Calculated properties

With PBE, we obtain for the (11-20) surface of Zn3SeTe2 in P3m1 (4.3 Å film) an electron affinity of 3.18 eV.
Calculations on the (110) face of rock-salt rubidium hydride in #225 (film thickness 12.6 Å) with LDA yield a calculated band-gap energy of 2.16 eV. As measured, bulk RbH (Fm-3m) has an optical gap of 4.91 eV (at an unstated temperature, by optical transmission).